First-principles data

According to hybrid DFT (HSE06), rutile-type SiO2 has a calculated smallest valence-to-conduction band separation at the same k-point of 7.66 eV. When it is measured, the optical gap is 8.75 eV (single crystal, 290 K, optical absorption threshold).
According to hybrid DFT (HSE06), Hf2ThN4 (Pnma, no. 62) has a calculated smallest valence-to-conduction band separation at the same k-point of 1.08 eV, a calculated band gap with SOC of 1.07 eV, a ρ of 11.64 g/cc and an energy above the convex hull of competing phases of 28 meV atom⁻¹.
At the hybrid DFT (HSE06) level, Ga2GeTe (P-4m2) shows a calculated smallest valence-to-conduction band separation at the same k-point of 1.19 eV.
According to hybrid DFT (HSE06), anti-PbCl2-type Rb2S has a calculated smallest valence-to-conduction band separation at the same k-point of 3.09 eV.
At the hybrid DFT (HSE06) level, AgCuZnSnTe4 (I-4) shows a calculated smallest valence-to-conduction band separation at the same k-point of 0.66 eV.
At the hybrid DFT (HSE06) level, Ba2MgMoO6 (Fm-3m) shows a calculated smallest valence-to-conduction band separation at the same k-point of 3.52 eV. Measurements on it find a band gap of 2.7 eV (powder, diffuse reflectance).
At the DFT (r2SCAN) level, ZnBe3Te4 (I-42m) shows a calculated smallest valence-to-conduction band separation at the same k-point of 2.43 eV.
At the hybrid DFT (HSE06) level, ZnMg2P2 (P3m1, no. 156) shows a calculated smallest valence-to-conduction band separation at the same k-point of 2.21 eV.
At the HSEsol level, NbTiBiO6 (Pna21, no. 33) shows a calculated smallest valence-to-conduction band separation at the same k-point of 3.62 eV, a calculated band gap with SOC of 3.54 eV, a ρ of 6.88 g/cc and an energy above the convex hull of competing phases of 13 meV atom⁻¹.
According to hybrid DFT (HSE06), InSbTe3 (R3m, no. 160) has a calculated smallest valence-to-conduction band separation at the same k-point of 0.87 eV and a calculated band gap with SOC of 0.14 eV.
At the hybrid DFT (HSE06) level, PtCuSbS3 (P212121, no. 19) shows a calculated smallest valence-to-conduction band separation at the same k-point of 1.38 eV.
According to hybrid DFT (HSE06), GdKS2 (R-3m, no. 166) has a calculated smallest valence-to-conduction band separation at the same k-point of 3.30 eV. Experiment gives GdKS2 (R-3m) a band gap of 3.76 eV (doped, band edge in photoluminescence excitation).
At the r2SCANh level, Aurivillius-phase W2Bi2O9 (Pbcn, no. 60) shows a calculated smallest valence-to-conduction band separation at the same k-point of 3.63 eV, a calculated band gap with SOC of 3.48 eV, a ρ of 8.79 g/cc and an energy above the convex hull of competing phases of -4 meV atom⁻¹. Experiment gives W2Bi2O9 (aurivillius-like) a band gap of 3.0 eV.
According to hybrid DFT (HSE06), Mo4Sr7O19 (C2/m, no. 12) has a calculated smallest valence-to-conduction band separation at the same k-point of 3.59 eV, a ρ of 5.48 g/cc and an energy above the convex hull of competing phases of 31 meV atom⁻¹.
At the r2SCAN+U level, Sn2Ni5Li5O12 (C2, no. 5) shows a calculated smallest valence-to-conduction band separation at the same k-point of 0.71 eV and a calculated band gap with SOC of 0.71 eV.
At the hybrid DFT (HSE06) level, In4S3 (Pnnm, no. 58) shows a calculated smallest valence-to-conduction band separation at the same k-point of 1.05 eV.
At the HSE06+D3 level, ZnCu2SiSe2S2 (C2, no. 5) shows a calculated smallest valence-to-conduction band separation at the same k-point of 2.24 eV, a ρ of 4.85 g/cc and an energy above the convex hull of competing phases of 10 meV atom⁻¹.
According to hybrid DFT (HSE06), wurtzite MgTe has a calculated smallest valence-to-conduction band separation at the same k-point of 3.30 eV, a calculated band gap with SOC of 3.02 eV, a ρ of 3.73 g/cc and an energy above the convex hull of competing phases of -506 meV atom⁻¹. As measured, it has a band gap of 3.49 eV (β, wurtzite, direct) and a density of 3.85 g/cm³ (wurtzite).
At the hybrid DFT (HSE06) level, olivine-type Mg2GeSe4 shows a calculated smallest valence-to-conduction band separation at the same k-point of 2.55 eV. When Mg2GeSe4 (Pnma) is measured, the band gap is 2.02 eV (orthorhombic, single crystal).
According to DFT (r2SCAN), AlCdCuS3 (Cm, no. 8) has a calculated smallest valence-to-conduction band separation at the same k-point of 1.08 eV.
According to hybrid DFT (HSE06), Cd2P3Cl (C2/c, no. 15) has a calculated smallest valence-to-conduction band separation at the same k-point of 2.36 eV, a calculated band gap with SOC of 1.92 eV, a ρ of 4.27 g/cc and an energy above the convex hull of competing phases of 9 meV atom⁻¹. In experiments on it, the band gap is 1.87 eV (powder).
At the DFT (r2SCAN) level, pyrochlore Sn2Sm2O7 (remark: 4f levels left out) shows a calculated smallest valence-to-conduction band separation at the same k-point of 3.60 eV.
At the hybrid DFT (HSE06) level, Aurivillius-phase Ta2Bi2SrO9 (Cmc21, no. 36) shows a calculated smallest valence-to-conduction band separation at the same k-point of 3.81 eV, a ρ of 8.60 g/cc and an energy above the convex hull of competing phases of -12 meV atom⁻¹. When Ta2Bi2SrO9 (Cmc21) is measured, the band gap is 3.94 eV (photoconductivity) and the density is 8.801 g/cm³ (from XRD lattice parameters).
According to hybrid DFT (HSE06), La3NbO7 (Pnma) has a calculated smallest valence-to-conduction band separation at the same k-point of 4.62 eV, a ρ of 6.21 g/cc and an energy above the convex hull of competing phases of -30 meV atom⁻¹.